Calculated properties

According to PBE+D3(BJ), BiVC2 in P63mc (remark: without LO-TO splitting) has a highest zone-center phonon of 726 cm-1.

According to DFT (PBEsol), orthorhombic La₂PdCoSi₄ in Amm2 has a lattice constant a of 6.513 Å, a lattice constant b of 3.928 Å, a lattice constant c of 11.48 Å, a density of 6.282 g/cm³ and a mean distance to the nearest neighbour of 2.520 Å.

At the DFT (PBE) level, orthorhombic BaAl₂TiO₆ in Imm2 (at the lattice parameters of BaAl₂ZrO₆) shows a mean distance to the nearest neighbour of 1.953 Å and a mean distance from the Ti site to its 5 nearest neighbours of 2.013 Å.

According to SCAN, cubic TaNbCo₄ in F4̄3m (under uniaxial strain of +2% in the [001] direction) has a density of states within about 0.2 eV of the Fermi level of 0.756 states/eV per atom, a spin polarisation near the Fermi level of 28.07 % and a largest spin moment on one atom of 1.375 μB.

According to PBE0, YGaO3 in R32 (R32 order with 57% unlike pairs) has a theoretical band gap of 4.92 eV.

According to DFT (PBEsol), a two-dimensional crystal of HfTiSe₂Te₂ (uniaxial ΔL/L_0 = -1.2% along the in-plane direction orthogonal to a shortest lattice vector) has a density of states within about 0.2 eV of the Fermi level of 0.269 states/eV per atom.

At the DFT (PBEsol) level, SiGe in P-6m2 (-1.5% biaxial strain in the (10-10) plane) shows an energy relative to the unstrained cell of 5.912 meV/atom and a mean in-plane stress, positive in tension of -2.983 GPa.

At the MACE-MPA-0 (machine-learned potential) level, wurtzite zinc oxide (under biaxial strain of -1.5% in the (0001) plane) shows a volume of 12.2 Å³/atom. Experimentally, unstrained ZnO (P63mc) has a volume of 11.90 Å³/atom (293 K, diffraction).